First-principles data

Task: estimate the PBE result for the alpha-tin (001) surface (Fd-3m) (14.9 Å thick hydrogen-passivated film).
Answer: ionization potential 4.72 eV

Q: What does LDA give for the monoclinic zirconia (001) surface (P2_1/c) (slab thickness = 5.3 Å)?
A: The ionization potential is 7.39 eV.

Q: What does PBE0@PBE give for a 2D sheet of W3MoS7Te (Cm) (1-layer-thick film) (remark: doubtful)?
A: The ionization potential is 5.91 eV.

Task: estimate the HSEsol result for a 2D sheet of Ge4H.
Answer: ionization potential 4.68 eV

Q: What does PBE+D3(BJ) give for the NaAlSi (100) surface (P4/nmm) (slab thickness = 4.1 Å)?
A: The ionization potential is 3.39 eV.

Q: What does PBEsol give for the (100) surface of AgCuS (Cmcm) (5.9 Å film)?
A: The ionization potential is 5.45 eV.

Q: What does HSE06@PBE give for the AlInO3 (10-10) surface (P6_3/mmc) (slab thickness = 11.4 Å)?
A: The ionization potential is 6.81 eV.

Q: What does HSE06@PBE give for the Sn2SSe (11-20) surface (R-3m) (slab thickness = 8.3 Å)?
A: The ionization potential is 4.81 eV.

Q: What does PBE give for the BaMg2P2 (11-20) surface (P-3m1) (slab thickness = 6.6 Å)?
A: The ionization potential is 3.79 eV.

Task: estimate the PBE result for the chalcopyrite-type zinc tin phosphide (110) surface (slab thickness = 3.9 Å).
Answer: ionization potential 5.29 eV
In the lab, ZnSnP2 (I-42d) shows an ionisation energy of 5.2 eV.

Task: estimate the revPBE+D3(BJ) result for the (010) surface of AlGa5P6 (Cm) (5.8 Å film).
Answer: ionization potential 5.47 eV

Task: estimate the HSE06@PBE result for the rutile tin dioxide (001) surface (slab thickness = 8.0 Å).
Answer: ionization potential 7.85 eV
As measured, SnO2 (P42/mnm) has an ionisation energy of 7.9 eV.

Q: What does HSE06 give for a sheet of MnSb2F12 (P-1) (1 layer)?
A: The ionization potential is 9.92 eV.

Task: estimate the r2SCAN result for the YTeCl (11-20) surface (P6_3mc) (slab thickness = 6.4 Å).
Answer: ionization potential 5.16 eV

Task: estimate the HSE06 result for the aluminum arsenide (110) surface (slab thickness = 4.1 Å).
Answer: ionization potential 6.13 eV
When AlAs (F-43m) is measured, the ionisation energy is 6 eV.

Q: What does PBE give for the GeSiN2O (001) surface (P2_1) (slab thickness = 14.4 Å)?
A: The ionization potential is 6.47 eV.

Task: estimate the LAK result for the β-potassium bismuth sulfide (11-20) surface (slab thickness = 12.3 Å).
Answer: ionization potential 4.63 eV

Q: What does HSE06@PBE give for the LiSbSe2 (010) surface (Cm) (slab thickness = 5.6 Å)?
A: The ionization potential is 4.75 eV.

Q: What does r2SCAN give for a 2D sheet of SnGeS3 (P2_1/c) (2 monolayers)?
A: The ionization potential is 5.71 eV.

Task: estimate the PBEsol result for the chalcopyrite copper gallium telluride (110) surface (I-42d) (slab thickness = 4.2 Å).
Answer: ionization potential 5.03 eV

Q: What does HSE06@PBE give for the GaAlAs2 (010) surface (Cm) (slab thickness = 10.1 Å)?
A: The ionization potential is 5.51 eV.

Task: estimate the LDA result for a sheet of MnPtSe3S (remark: doubtful).
Answer: ionization potential 5.82 eV

Q: What does PBE give for the GaAlO3 (100) surface (Pmn2_1) (slab thickness = 6.1 Å) (remark: doubtful: the cells may differ in a second way, such as a distortion that only some of them made, so their differences needn't come from the stated change)?
A: The ionization potential is 6.89 eV.

Task: estimate the PBE result for the InGaAsSb (11-20) surface (P3m1) (slab thickness = 8.7 Å).
Answer: ionization potential 4.85 eV